Simulation summary

Calculations on a freestanding sheet of cadmium(II) chloride (two layers, parallel, Cl over Cl) with HSE yield a theoretical VBM–CBM gap of 5.23 eV.

Calculations on 2H-WSe2 [P63/mmc] with GFN1-xTB (tight binding) yield a theoretical VBM–CBM gap of 1.35 eV. Experiment gives it a band gap of 1.3 eV (2H, time-resolved ARPES).